| crystal | symmetry | system | theory | result | expt. |
|---|---|---|---|---|---|
| Cd4SiGe3N8 | P-4 | - | PET-OMAD-S (machine-learned potential) | lowest q = 0 optical phonon frequency ν$_{opt}$ (minus sign if imaginary) 87.47 1/cm | - |
| GdKSe2 | R-3m | - | B3PW91 | magnetic moment per atom 1.8 Bohr magnetons per atom | - |
| 2H-MoTe$_{2}$ | P6$_{3}$/mmc | strained +6.75% in shear between [1$\bar{1}$00] and [0001] | r2SCAN+rVV10 | mean NN distance 2.716 Å; shortest Mo nearest-neighbour distance 2.716 Å; distance from Mo to its farthest first-shell neighbor 2.725 Å | - |
| Fe$_{5}$MnSi$_{2}$ | P$\bar{4}$m2 | - | PBEsol+DMFT | largest long-lived d-shell local moment in the paramagnetic state 2.200 μB; max. instantaneous d moment 2.511 μB | - |
| Sc2TaVO8 | Amm2 | - | DFT (r2SCAN) | ΔE$_{f}$ -3.2 eV atom⁻¹ | - |
| Cs2LiNF6 | Fm-3m | - | PET-OMat-S (machine-learned potential) | lowest q = 0 optical phonon frequency ν$_{opt}$ (minus sign if imaginary) -336.4 1/cm | - |
| B1 CdTe | - | +0.75% (110) biaxial strain | MACE-MPA-0 (machine-learned potential) | average volume per atom 29 Å3/atom | unstrained CdTe (F-43m): volume 34.01 Å³/atom (diffraction) |
| Ni$_{2}$PdCuIn$_{8}$ | P422 | - | DFT (PBEsol) | lowest q = 0 optical phonon frequency ν$_{opt}$ (minus sign if imaginary) 65.83 1/cm | - |
| SiS | Cmc2$_{1}$ | ε_[100] = +1.5%, uniaxial | DFT (LDA) | ΔE vs. the undeformed cell 2.361 meV/atom; σ$_{uniaxial}$ (tensile > 0) 2.439 GPa | - |
| SnIn$_{2}$GeP$_{4}$ | Fmm2 | -1.5% (001) biaxial strain | hybrid DFT (HSE06) | computed bandgap energy 0.0 eV | - |
| Sn$_{2}$Ge$_{2}$Pb$_{3}$ | R3m | - | WC | N(E) within ~0.4 eV of E$_{F}$ 0.221 states/eV per atom | - |
| BaPbScNbO$_{6}$ | R3 | - | DFT (r2SCAN) | theoretical density 6.938 g/cm3; mean NN distance 2.143 Å; cell length a 5.784 Å; unit-cell parameter c 14.34 Å; average distance from the Pb site to its 12 nearest neighbors 2.917 Å | - |